When Ga3PdLaGe [I4mm, no. 107] is calculated with r2SCAN meta-GGA, the CIE L* is 80, the CIELAB a* (+ red, − green) is -2, the colour coordinate b* is -1 and the C* is 2.

When Sn12GaCa3 [P4/mmm, no. 123] is calculated with r2SCAN meta-GGA, the calculated band gap Eg is 0.00 eV.

When Sc13Ag2 [P-1] is calculated with r2SCAN meta-GGA, the plasma frequency ωp is 1.28 eV, the root mean square (RMS) electron velocity on the Fermi surface is 1.18 ×10⁵ m/s, the product of electrical resistivity ρ and carrier mean free path λ is 38.3 ×10⁻¹⁶ Ω m², the lowest plasma frequency ωp is 1.24 eV, the ωp,max is 1.33 eV and the ρλ product along the best axis is 35.2 ×10⁻¹⁶ Ω m².

When Rh2Ni6W [C2/m, no. 12] is calculated with r2SCAN meta-GGA, the mean Bader basin volume V_Bader of W is 12.8 Å3, the mean Bader basin volume V_Bader of Ni is 10.8 Å3 and the mean Bader basin volume V_Bader of Rh is 14.6 Å3.

We ran r2SCAN meta-GGA on Al3PdZr2 [P6_3/mmc, no. 194] and found that its ε2 at 3 eV excluding the intraband (Drude) term is 11 and its ε2 at 5 eV excluding the intraband (Drude) term is 10.

We ran r2SCAN meta-GGA on OsLaGeSi [P2_1/m, no. 11] and found that its bare conduction-electron plasma energy Ep is 3.29 eV, its smallest principal Drude plasma energy ħω_p is 2.68 eV, its first (lowest) plasmon energy is 16.02 eV, its solar absorptivity of the opaque material is 53 %, its VLT (10 nm film) is 30 % and its hyperbolic spectral bandwidth Δ(ħω) is 0.00 eV.

When C16H19CrS2 [P-1, no. 2] is calculated with r²SCAN+rVV10, the volume is 9.5 A^3/atom.

We ran r2SCAN meta-GGA on LiZr2(AsO4)3 [R-3c] and found that its G-modulus is 36.6 GPa, its modulus of elasticity in tension is 93.8 GPa, its Poisson's ratio (μ) is 0.28, its volumetric mass density is 3.71 g cm⁻³, its hydrostatic bulk modulus is 66.6 GPa and its elastic anisotropy index Aᵁ is 0.60.

When C10H4I2 [P21/c] is calculated with r²SCAN+rVV10, the volume is 15.1 A^3/atom. As measured, it has a volume of 16.22 Å³/atom (293 K, diffraction).

We ran r2SCAN meta-GGA on Sc11Ni4In9 [Cmmm] and found that its Fermi-level DOS projected onto Sc 3d orbitals (per eV per Sc atom) is 0.63, its Fermi-level DOS projected onto Ni 3d orbitals (per eV per Ni atom) is 0.25, its Fermi-level DOS projected onto In 5s orbitals (per eV per In atom) is 0.024 and its Fermi-level DOS projected onto In 5p orbitals (per eV per In atom) is 0.22.

We ran r2SCAN meta-GGA on Nb4Re [R-3m] and found that its mean Bader basin volume V_Bader of Nb is 15.8 Å3 and its mean Bader basin volume V_Bader of Re is 22.4 Å3.

We ran r2SCAN meta-GGA on InBaGe [P3m1, no. 156] and found that its maximum ρλ over the transport axes is 25.9 ×10⁻¹⁶ Ω m².

We ran r2SCAN meta-GGA on MnNiRuGe [F-43m] and found that its abs. cross section per particle volume (small sphere in water, 400–700 nm) is 12 μm²/μm³ and its abs. cross section per particle volume (small sphere in water, 700–1350 nm) is 6.2 μm²/μm³.

We ran r2SCAN meta-GGA on ordered Cs0.5Li0.5NH2 [P6_222, no. 180] and found that its principal EFG component Vzz at the Cs site is 12.1 ×10²¹ V/m², its asymmetry parameter of the electric field gradient at Cs is 0.14, its modulus of the cesium nuclear quadrupole coupling e²Qq/h is 1.00 MHz, its highest zero-field quadrupole resonance frequency of the Cs nuclei is 0.214 MHz, its principal EFG component Vzz at the Li site is 0.152 ×10²¹ V/m² and its asymmetry parameter of the electric field gradient at Li is 0.58.

We ran r2SCAN meta-GGA on Zn8Ag4Mg [Pmm2, no. 25] and found that its abs. cross section per particle volume (small sphere in water, 400–700 nm) is 14 μm²/μm³ and its abs. cross section per particle volume (small sphere in water, 700–1350 nm) is 2.1 μm²/μm³.

When TlRe3S4Cl2 [P-1] is calculated with r²SCAN+rVV10, the elastic tensor component C11 is 121 GPa, the elastic tensor component C12 is 11.5 GPa, the elastic tensor component C13 is 10.8 GPa, the elastic tensor component C22 is 37.4 GPa, the elastic tensor component C23 is 13.8 GPa and the elastic tensor component C33 is 35.7 GPa.